Simulation summary

HSEsol predicts that PbVO₃Cl [Pnma] has an a-axis length of 10.130 Å, a cell length b of 5.214 Å and a c lattice constant of 7.136 Å. As measured, it has a = 10.058, b = 5.289, c = 7.187 Å (single crystal, 298 K, single-crystal X-ray diffraction, on the paper's own axes). r2SCAN+D3, Reuss's bound, as under hydrostatic pressure predicts that rhombohedral BiFeO3 [R3c] has a bulk modulus B of 113 GPa. When BiFeO3 (R3c) is measured, the bulk modulus is 100 GPa (powder, synchrotron XRD in a diamond anvil cell at room temperature). vdW-DF2 predicts that KSb [P2₁/c] has an enthalpy of formation of -0.55 eV/atom. Measurements on it find a formation enthalpy of -82.42 kJ/mol (298.15 K, National Bureau of Standards selected value). r2SCAN0 predicts that B2 ScIr has a volume per atom of 16.4 Å³ per atom. Measurements on ScIr (Pm-3m) find a volume of 16.48 Å³/atom (diffraction). BLYP predicts that monoclinic MoO2 [P21/c] has an a-axis length of 5.640 Å, a cell length b of 4.935 Å, a c lattice constant of 5.725 Å and a β of 119.96 deg. Experiment gives it a = 5.61, b = 4.85, c = 5.62 Å (monoclinic MoO2, powder, P21/c setting, XRD Rietveld refinement, on the paper's own axes). r2SCANh gives chiral clathrate Ba₆Ge₂₅ an a-axis length of 14.621 Å. As measured, it has a = 14.563 Å (298 K, XRD). MACE-MPA-0 (a learned potential that was trained on PBE), at its own relaxed structure and not DFT's gives CeIn3 [Pm-3m] an enthalpy of formation of -0.42 eV/atom. When CeIn3 (Pm-3m) is measured, the formation enthalpy is -47.88 kcal/mol (AuCu3 type, 298 K, DTA). RPBE predicts that Cr₂₃C₆ [Fm3̄m] has an a-axis length of 10.608 Å. When it is measured, a = 10.66 Å (face-centred cubic).